We ran PET-OMat-S (machine-learned potential) on ordered Hf0.5Ti0.5Ge (P4/mmm) and found that its volume is 18.9 Å³/atom. When hexagonal close-packed Ru (4.5 GPa) is calculated with LDA, the volume is 12.9 Å³/atom. In experiments on Ru (P63/mmc) at ambient pressure, the volume is 13.57 Å³/atom (diffraction).